When zinc-blende BP (space group F-43m) is calculated with PBE0, the calculated widest gap near the Fermi level is 2.682 eV and the calculated gap between filled and empty levels is 2.682 eV. In experiments on it, the band gap is 2.2 eV (powder, optical spectroscopy).
We ran PBEsol on a (010) slab of LiAsSe2 (space group No. 9) (8.1-Å-thick slab) and found that its surface energy is 0.24 J/m².
When the (101) surface of PtGe4 (space group P4/nbm) (7.6 Å film) is calculated with AM05 (remark: doubtful: it includes the strain energy of another functional's geometry), the surface energy is 0.64 J/m².
When a N substitutional on O in cubic ZrOS (12.5% N doping) is calculated with LDA (remark: doubtful), the net spin moment of the cell is 0.403 μB and the largest spin moment on one atom is 0.098 μB.
We ran r2SCAN on Zn4Cd4Se3Te5 (space group No. 6) and found that its mean distance from Zn to its 4 nearest neighbours is 2.590 Å.
When a (11-20) slab of B4 MgSe (6.3-Å-thick slab) is calculated with PET-OMat-S (machine-learned potential), the surface energy is 0.43 J/m².
When a (110) slab of AlRu2Nb (space group No. 123) (8.7-Å-thick slab) is calculated with PBEsol, the work function is 4.42 eV.
We ran PBE0@PBE on Ge3Si3N8 (space group Pm) and found that its calculated widest gap near the Fermi level is 5.327 eV and its calculated gap between filled and empty levels is 5.327 eV.
We ran r2SCAN on the (10-10) surface of SiGe (space group P63mc) (13.6 Å film, hydrogen-capped) and found that its surface energy relative to the bulk and H2 molecules is 0.214 J/m².
We ran PBE on a Fe substitutional on vanadium (6-fold site) in V2SbTeS (space group No. 11) (25% Fe doping) and found that its density of states within about 0.4 eV of the Fermi level is 0.647 states/eV per atom, its spin polarisation near the Fermi level is -1.96 %, its net spin moment of the cell is 2.023 μB and its largest spin moment on one atom is 1.070 μB.
When the (10-10) surface of HfMnGe (space group P-62m) (5.7 Å film) is calculated with r2SCAN (remark: doubtful: it includes the strain energy of another functional's geometry), the surface energy is 2.35 J/m².
When an atomically thin sheet of In2SeS (space group No. 156) (1 ML) is calculated with PBE+D3(BJ), the calculated band gap is 1.77 eV.
When Mg6SiGe2 (space group No. 71) is calculated with TPSS, the volume is 21.8 Å³ per atom.
When a neutral Se-on-S antisite (next to 2 Mg and 4 Pb) in Pb2Mg2SSe3 (space group No. 1) (32-atom supercell, referenced to the pure elements) is calculated with LDA (remark: doubtful: it includes the strain energy of another functional's geometry), the formation energy is 0.22 eV.
When a neutral O vacancy (next to 1 Ge and 2 Si) in GeSiO4 (space group Cmmm) (under -1.5% of biaxial strain in the (001) plane ({001} on the underlying tetragonal axes), 24-atom cell) is calculated with PBE0@PBE, the calculated widest gap near the Fermi level is 5.199 eV and the calculated gap between filled and empty levels is 5.199 eV.
When a neutral Te vacancy (site 1 of 5) in Hg4ZnTe5 (space group Cm) (30-atom cell) is calculated with PBEsol, the mean outward shift of the defect site's first shell of neighbours is -0.190 Å and the largest shift of a host atom is 2.374 Å.
When a (11-20) slab of InScYN3 (space group No. 156) (5.0-Å-thick slab) is calculated with r2SCAN (remark: doubtful: it includes the strain energy of another functional's geometry), the surface energy is 2.44 J/m².
We ran TPSS on a (100) thin film of AlGaN2 (approximately 10 Å in thickness, {11-20}-oriented with respect to the parent hexagonal axes) and found that its ionization energy is 5.83 eV.
When a (11-20) slab of WC-type TaC (7.6-Å-thick slab) is calculated with RPBE (remark: doubtful), the density of states within about 0.2 eV of the Fermi level is 0.334 states/eV per atom.
We ran r²SCAN+D3(BJ) on a sheet of ThTe3 (space group P21/m) (2 layers) and found that its electron effective mass is 0.29 electron masses.
We ran RPBE on BaAl4 (space group I4/mmm) (remark: doubtful: it includes the strain energy of another functional's geometry) and found that its formation energy is -0.22 eV per atom. Experiment gives it a formation enthalpy of -28 kcal/mol (298 K).
When a (001) slab of Si (4.1-Å-thick slab passivated with hydrogen) is calculated with r²SCAN+rVV10 (remark: doubtful: it includes the strain energy of another functional's geometry), the surface energy relative to the bulk and H2 molecules is 0.592 J/m².
When a neutral P-on-As antisite (site 4 of 4) in Al10Sb5PAs4 (space group No. 1) (40-atom supercell, referenced to the pure elements) is calculated with PBEsol, the formation energy is -0.13 eV.
When Cd4STeSe2 (space group No. 6) is calculated with PBE0 (remark: doubtful: it includes the strain energy of another functional's geometry), the energy of mixing from Cd4SSe3 and Cd4STe3 in the Pmm2 structure is 7.766 meV/atom.
We ran rVV10 on a neutral W vacancy in WNbSe4 (space group No. 187) (24-atom supercell) and found that its mean outward shift of the defect site's first shell of neighbours is 0.028 Å and its largest shift of a host atom is 0.094 Å.
When a Si substitutional on B in a sheet of BN (25% Si doping) is calculated with LDA (remark: doubtful), the ionization energy is 4.45 eV.
We ran SevenNet-l3i5 (machine-learned potential) on a neutral N vacancy in Hf4C3N (space group Pm-3m) (32-atom cell, from the pure elements) and found that its formation energy is 3.98 eV.
We ran PBE on a Fe substitutional on W in hexagonal WS2 (site fraction 1/8) (remark: doubtful: it includes the strain energy of another functional's geometry) and found that its substitution energy is 2.75 eV.
We ran PBEsol on full-Heusler AlCo2Cr and found that its lattice constant a is 5.637 Å. As measured, it has a = 5.73 Å (L21 full Heusler).
When a (11-20) slab of wurtzite CdS (space group No. 186) (6.3-Å-thick slab) is calculated with PBE, the calculated smallest direct gap is 1.976 eV. Experimentally, bulk CdS (P63mc) has a band gap of 2.45 eV (298 K).
We ran PBE+D3(BJ) on W2NbS6 (space group No. 8) and found that its density of states within about 0.2 eV of the Fermi level is 0.323 states/eV per atom.
We ran PBEsol on a (001) thin film of HfO2 (around 8 angstroms thick, outermost hafnium swapped out for silicon) and found that its mean distance to the nearest neighbour is 1.824 Å, its height between the outermost atoms is 6.081 Å and its distance from a replaced site to the nearest atom of the rest of the film is 1.662 Å.